According to DFT-PBEsol, a neutral H interstitial in Si2CGe (P3m1) (32-atom cell, from the pure elements) has a ΔEf of 0.3 eV.
At the DFT-PBEsol level, a W-on-Hf substitution (WHf) in rock-salt HfC (Fm-3m, cubic) (6.25% W-doped) shows an electronic density of states near the Fermi level (within about 0.4 eV) of 0.188 states/eV per atom.
According to PBE+D3(BJ), WTaS2Se2 (P-6m2, hexagonal) has an electronic density of states near the Fermi level (within about 0.4 eV) of 0.383 states/eV per atom.
At the DFT-PBEsol level, SnS(110) (Pnma, orthorhombic) (d_slab = 9.4 Å) shows an average nearest-neighbor distance of 2.550 Å, a z_max − z_min of the slab's atomic positions of 8.052 Å and a shortest interatomic distance of 2.455 Å.
At the PET-OMat-S (machine-learned potential) level, a neutral C self-interstitial (C_i) in η-carbide Mn3W3C (pure-element reservoirs, 28-atom supercell) shows a ΔEf of 1.5 eV.
At the vdW-DF-cx level, a neutral Si-on-C antisite (next to 1 Hf and 3 Si) in HfSi4C5 (I-4) (40-atom cell, from the pure elements) (remark: doubtful: it includes the strain energy of another functional's geometry) shows a ΔEf of 3.0 eV.
At the r²SCAN+D4 level, a two-dimensional crystal of AlInS3 (Cm, monoclinic) (2 monolayers) (remark: doubtful) shows an ionization energy of 6.8 eV.
At the DFT-PBE level, a sheet of As4Se3S3 shows an average nearest-neighbor distance of 2.333 Å, a vertical distance between the top and bottom atoms of 2.756 Å, a cell length b of 11.71 Å, a mean interatomic distance between sulfur and its 2 nearest neighbouring atoms of 2.298 Å and a mean interatomic distance between selenium and its 2 nearest neighbouring atoms of 2.442 Å.
According to DFT-PBE, SnCs2Br2I4(110) (Imm2, orthorhombic) (d_slab = 13.7 Å) has an ionization energy of 5.8 eV.
At the DFT-PBEsol level, HfZrO4 (I4_1/a, tetragonal) shows a ΔEf of -3.6 eV/atom.
According to PBEsol+U, CoNaF4 (Cmmm, orthorhombic) has a modulus of rigidity (Hill average) of 15.48 GPa, a VRH-averaged elastic modulus E of 42.28 GPa, a maximum local spin moment of 3.245 Bohr magnetons, a Hill-averaged Poisson ratio of 0.365, a longitudinal wave velocity of the polycrystalline aggregate of 4.618 km s⁻¹ and a vt (polycrystal) of 2.127 km s⁻¹.
According to DFT-PBEsol, Sc2Al3InN6 (C2/m) has a ΔEf of -1.1 eV/atom.
According to DFT-PBEsol, CrF2(001) (P2_1/c, monoclinic) (d_slab = 9.4 Å) has a net magnetic moment μ of 1.3 μ_B/atom.
According to DFT-PBE, monoclinic NbAlO4(001) (C2/m, monoclinic) (d_slab = 6.2 Å) has an EA of 3.1 eV.
According to PET-OMat-S (machine-learned potential), an Al-on-Ge substitution (AlGe) in GeSi2O6 (C2, monoclinic) (site fraction 1/4) has a substitution energy E_sub of -2.0 eV.
According to PBE+D3(BJ), FeNb4Se8 (C2/m, monoclinic) has a lattice constant a of 24.97 Å, a cell length b of 3.430 Å, a lattice parameter c of 5.913 Å, a ρ_calc of 7.141 g cm⁻³, an average nearest-neighbor distance of 2.496 Å and a β angle of the conventional unit cell of 103.4 °.
At the DFT-PBE level, CuZnS2 (P3m1) (remark: without LO-TO splitting) shows a top zone-centre optical mode of 311 cm^-1.
At the vdW-DF-cx level, SnTiS4 (P2/m, monoclinic) shows an electronic density of states near the Fermi level (within about 0.2 eV) of 0.171 states/eV per atom.
According to DFT-r2SCAN, the (001) surface of HfMo2Si6 (C222) (13.0 Å film) has a specific surface energy of 2.1 J m-2.
At the HSE06@PBE level, the (100) surface of Cd3SSeTe (Imm2) (6.6 Å film) shows a computed electronic band gap of 1.9 eV.
According to DFT-HSE06, a neutral Cd antisite on the Hg site (CdHg) in HgCdSe2 (P3m1, trigonal) (simulation box of 36 atoms) has a computed width of the largest electronic gap close to EF of 0.685 eV and a computed energy gap between occupied and unoccupied states of 0.685 eV.
At the DFT-r2SCAN level, a sheet of ZrS2 (P-3m1) (2 layers) shows an ionization energy of 6.7 eV. As measured, ZrS2 (P-3m1) has an ionisation energy of 6.9 eV (single crystal, (001) face, photoemission threshold).
At the DFT-HSE06 level, SnCa2Sr2Ge (Pmn2_1, orthorhombic) (remark: doubtful: it includes the strain energy of another functional's geometry) shows a mixing energy relative to SrCaSn and SrCaGe in the Pnma structure of 9.729 meV/atom.
At the PET-OMAD-S (machine-learned potential) level, TiHfSi2(010) (Pmn2_1, orthorhombic) (d_slab = 19.9 Å) shows a specific surface energy of 2.5 J m-2.